DFT results

DFT (PBE) predicts that AuAlSe2 in P3m1 has a formation energy of -0.34 eV/atom.
DFT (PBEsol) predicts that tetragonal MnFe₂Ni₃ in #123 has a computed band gap of 0.00 eV.
DFT (r2SCAN) predicts that tetragonal InAgSi₂O₆ in #121 has a formation energy of -1.93 eV/atom.
DFT (PBE) predicts that ilmenite-type LiTaO₃ (remark: without LO-TO splitting) has a highest zone-center phonon of 762 cm-1.
PBEsol+D3(BJ) gives α-quartz SiO₂ in #154 (-1% biaxial strain in the (0001) plane) a volume of 12.2 Å³/atom. In experiments on unstrained SiO2 (P3221), the volume is 12.57 Å³/atom (diffraction).
DFT (r2SCAN) predicts that CdSnSSe in Pmm2 has a computed band gap of 0.00 eV.
hybrid DFT (HSE06) gives PbGeO3 in Pm-3m (+2% uniaxial strain along [001]) a computed smallest direct gap of 2.790 eV.
MACE-MPA-0 (machine-learned potential) predicts that cubic ScAgO₃ in #221 has a volume of 12.9 Å³/atom.
DFT (PBEsol) predicts that hexagonal SnSbF in #187 (at 4 GPa) has a computed band gap of 0.00 eV.
MACE-MPA-0 (machine-learned potential) predicts that Ni3Cu4 in I4/mmm (at 8 GPa) has a volume of 11.0 Å³/atom.
DFT (PBE) predicts that Ba2CaIrO6 in Fm-3m (+2.4% uniaxial strain along [001], other dimensions held) (remark: not the ground state) has a largest spin moment on one atom of 1.134 μB, an energy relative to the unstrained cell of 4.964 meV/atom and a uniaxial stress, positive in tension of 4.447 GPa.
MACE-MPA-0+D3(BJ) (machine-learned potential) predicts that CdMg2As2 in P-3m1 has a formation energy of -0.36 eV/atom.
PET-OMat-S (machine-learned potential) gives TaFe6Si6 in Cmmm a volume of 12.0 Å³/atom.
DFT (PBEsol) gives orthorhombic CsRbPdIBr₅ in #44 (+1.5% shear strain between [010] and [100]) an energy relative to the unstrained cell of 0.152 meV/atom and a shear stress of 0.100 GPa.
DFT (LDA) gives chalcopyrite AgInSe2 in I-42d (+1% biaxial strain in the (001) plane) a volume of 26.8 Å³/atom. Experimentally, unstrained AgInSe2 (I-42d) has a volume of 27.00 Å³/atom (diffraction).
DFT (PBE) gives cubic K₂SeBr₆ in #225 (+1% uniaxial strain along [111]) an energy relative to the unstrained cell of 0.080 meV/atom and a uniaxial stress, positive in tension of 0.160 GPa.
rev-vdW-DF2 gives orthorhombic MgGeO₂ in #36 (+0.75% uniaxial strain along [010]) a hole mass (harmonic mean over directions) of 0.980 m_e, an energy relative to the unstrained cell of 0.103 meV/atom and a uniaxial stress, positive in tension of 0.568 GPa.
GW (G₀W₀@PBE) gives trigonal BaAlGeH in #156 (-2.25% uniaxial strain along [0001], other dimensions held) a computed smallest direct gap of 1.442 eV.
DFT (r2SCAN) gives monoclinic Ta₃NbN₄ in #5 a shortest distance from Nb to its first shell of neighbours of 2.223 Å and a longest distance from Nb to its first shell of neighbours of 2.271 Å.
DFT (LDA) predicts that FeCoB2 in Pmn21 has a density of states within about 0.2 eV of the Fermi level of 0.701 states/eV per atom, a spin polarisation near the Fermi level of -64.44 % and a largest spin moment on one atom of 0.966 μB.
DFT (PBE) predicts that orthorhombic PtCoB₂ in #31 has a formation energy of -0.17 eV/atom.
DFT (r2SCAN) gives orthorhombic NaScBi₂Sb₂ in #38 a formation energy of -0.36 eV/atom.
DFT (PBEsol) gives tetragonal TaTiC₂ in #123 (at 15 GPa) a lattice constant a of 3.055 Å, a lattice constant c of 4.298 Å, a density of 10.47 g/cm³, a mean distance to the nearest neighbour of 2.149 Å, a shortest distance from Ti to its first shell of neighbours of 2.149 Å and a longest distance from Ti to its first shell of neighbours of 2.160 Å.
PBE+D3(BJ) gives tetragonal In₂GaAlSb₄ in #115 (remark: doubtful: the gap is so narrow that the bands may be crossed or inverted) a computed band gap of 0.12 eV.